KC (I41/acd): theory against experiment

### Lattice constant a
| source | value | notes |
|---|---|---|
| lab | 7.569 Å | 10 K, powder X-ray diffraction |
| lab | 7.58 Å | - |
| lab | 7.594 Å | 298 K, powder X-ray diffraction |
| PBEsol | 7.506 Å | calculated |
| HSE06 | 7.623 Å | calculated |